Calculated properties

Crystal & System & Method & Theoretical bandgap [eV] & experiment \\
\hline
β-beryllium oxide & (100) plane strained biaxially by +2.4%, remaining dimensions unchanged & RS-DDH & 10.1 & unstrained BeO (wurtzite, P63mc): band gap = 10.6 eV \\